Simulation summary

1. Si5C3 in P-43m, #215: Tersoff (force field) (remark: without LO-TO splitting) highest-frequency Γ mode without LO–TO splitting 1686 1/cm
2. Mn2TeSe in R-3m, #166: PBEsol unit-cell parameter a 3.858 Å, unit-cell parameter c 18.96 Å, mass per unit volume 6.449 g/cm^3, mean nearest-neighbor separation 2.683 Å
3. Ga3AsP2O12 in C2, #5, +0.8% (001) biaxial strain: CHGNet 0.3.0 (machine-learned potential) volume 14.2 Å³ per atom
4. Zn3Pb5O8 in P4mm, #99: PBE+D3(BJ) mass per unit volume 7.734 g/cm^3, mean nearest-neighbor separation 2.200 Å, unit-cell parameter a 4.009 Å, unit-cell parameter c 18.17 Å, avg. NN distance at the Pb site (4 neighbors) 2.337 Å
5. Ni2PCl in P-4m2, #115, +0.8% (110) biaxial strain: PBE volume 16.0 Å³ per atom
6. ZnV2O6 in C2: HSE06+D3(BJ) calculated direct gap Eg,dir 4.178 eV; vs expt.: ZnV2O6 (C2/m): smallest direct gap 2.6 eV (powder, diffuse reflectance)
7. Mg2Zn5O7 in R3m, #160, +1% biaxial (10-10) strain at constant perpendicular cell length: r2SCAN elastic strain energy 2.271 meV atom⁻¹, average in-plane stress (tensile positive) 3.158 GPa
8. AlSi2NbO8 in I-4m2, #119: MACE-MPA-0+D3(BJ) (machine-learned potential) volume 9.9 Å³ per atom
9. PbO, sheet: PET-MAD-S 1.6 (machine-learned potential) in-plane ⟨Y2D⟩ 14.01 N/m
10. Pd2SeTe, sheet: HSE06 calculated Eg 0.00 eV
11. YInGa2O6 in R3, #146: GW (G0W0 from PBE) calculated Eg 4.05 eV
12. h-scandium nitride in P6_3/mmc, #194: GW (G0W0 from PBE) calculated direct gap Eg,dir 2.223 eV; vs expt.: ScN (rock-salt, Fm-3m): smallest direct gap 2.1 eV
13. ZrSiC2 in P6_3mc, #186: PBEsol unit-cell parameter a 3.357 Å, unit-cell parameter c 10.82 Å, mass per unit volume 4.507 g/cm^3, mean nearest-neighbor separation 1.951 Å, d_min(Si–first shell) 1.856 Å, distance from silicon to the furthest atom in its first coordination sphere 2.003 Å
14. Cd3SeTe2 in P3m1, -3.6% uniaxial strain along [0001], other dimensions held: HSE06@PBE calculated Eg 1.18 eV
15. SnSi3O8 in C2, #5, +2% (001) biaxial strain: PBE harmonic average of the effective mass of holes over crystal directions 2.721 m₀, elastic strain energy 0.558 meV atom⁻¹, average in-plane stress (tensile positive) 0.576 GPa
16. Ba2TiSnO6 in P4/mmm, #123: LDA (remark: doubtful) electron band mass 0.64 m₀
17. Sr2Bi2Te5 in P-3m1, #164: rVV10 volume 38.2 Å³ per atom
18. BaFe9P5 in P63/mmc: PBE highest spin magnetic moment among all atomic sites 1.560 μ_B
19. CdHgS2 in P-4m2, -2% uniaxial strain along [110]: PBEsol volume 25.1 Å³ per atom
20. TiZrO4 in R-3m, at 5 GPa: LAK (remark: doubtful) electron band mass 2.23 m₀
21. NiPd in P-3m1, #164, -2.25% strain along the [1-100] axis, no transverse cell relaxation: PBE near-Fermi-level density of states (DOS, window half-width ≈ 0.2 eV) 1.952 states/eV per atom, mean Fermi velocity ⟨vF⟩ 2.053 10⁵ m/s, spin polarisation near the Fermi level -74.31 %, highest spin magnetic moment among all atomic sites 0.805 μ_B, elastic strain energy 5.603 meV atom⁻¹, uniaxial stress (tension positive) -6.174 GPa
22. NaAsF4 in R-3m, #166: PBE calculated Eg 3.89 eV
23. KLiAu2S2 in Amm2, #38, +1.6% (001) biaxial strain: PBE (remark: without LO-TO splitting) highest-frequency Γ mode without LO–TO splitting 320 1/cm
24. WSe2, sheet: rev-vdW-DF2 conduction band minimum below the vacuum level 3.70 eV